Formula; Space group; System; Theory; V/N [Å^3/atom]; measured
Cr2Co2SiGe; P-3m1, no. 164; (2,2) superlattice; PET-OMat-S (machine-learned potential); 12; -
Sc2BiSb; P3m1, no. 156; (2,2) superlattice; PBEsol; 26; -
W2Rh4CuNi; P4/mmm, no. 123; (1,1) superlattice; r2SCAN; 14; -
AgCu3Au3In; P-6m2; 1 + 1 superlattice; PBEsol; 16; -
UOTe; P4/nmm, no. 129; -; PBEsol; 19; volume = 20.12 Å³/atom (diffraction)
SnWO4; I4_1md, no. 109; -; PBEsol; 12; SnWO4 (Pnna): volume = 13.65 Å³/atom (diffraction)
Fe3Co4Cu; P4/mmm, no. 123; -; PBEsol; 11; -
TaMoIrRh; Pmmm, no. 47; -; HSE12; 15; -